Calculations on GaAlN2 [#156] with optB88-vdW yield a theoretical band gap of 2.89 eV. With CHGNet 0.3.0 (machine-learned potential), we obtain for Mn6AlGaC2 [#225] (-0.8% strain applied along the [111] axis) a total energy per atom referenced to zero strain of 0.166 meV per atom and a uniaxial tensile stress (negative in compression) of -0.550 GPa. Calculations on zinc-blende CuCl [F-43m] with GW (G₀W₀@PBEsol) yield a theoretical band gap of 1.68 eV. In experiments on CuCl (F-43m), the band gap is 3.43 eV (zincblende, 4.2 K, direct). With PBE, we obtain for Sc3Ga2N5 [#139] ((001)-plane biaxial strain: -2.4%) (remark: doubtful) a total energy per atom referenced to zero strain of 15.19 meV per atom. With PBE+D3(BJ), we obtain for RbPbI2Br [#47] (4 GPa) a CBM effective mass of 0.27 m₀. Calculations on a two-dimensional crystal of FeCuO4 with PBEsol yield a vacuum work function of 7.84 eV. With GFN1-xTB (tight binding), we obtain for a two-dimensional crystal of PtSe2 (uniaxial strain of +2.4% in the sheet plane, transverse to the shortest primitive vector, no Poisson relaxation) a harmonic average of the effective mass of holes over crystal directions of 2.003 m₀, a total energy per atom referenced to zero strain of 3.742 meV per atom and a uniaxial stress (tension positive) of 1.248 N/m. Calculations on SnSi3 [#51] (+3% strain applied along the [010] axis) with PBE (remark: doubtful: the k-mesh, or the interpolation on it, may be too coarse) yield an average DOS within approximately ±0.2 eV of the Fermi level of 0.173 states/eV per atom. Calculations on Cu2CdSn [P-6m2] (+2.4% biaxial strain in the (11-20) plane) with PBE yield a lattice strain perpendicular to the (11-20) planes of -4.124 %. With PBE+D3, we obtain for NaCl-type AgCl a mean atomic volume of 21.3 Å³ per atom. Measurements on AgCl (Fm-3m) find a volume of 21.33 Å³/atom (diffraction). Calculations on Mn2P2S3Se3 [#146] ((0001)-plane biaxial strain: +1%) with r²SCAN+rVV10 yield a magnetic moment of 0.00 μ_B/atom. With PBEsol, we obtain for K2NiF4-type Rb2MgF4 a mean atomic volume of 16.1 Å³ per atom.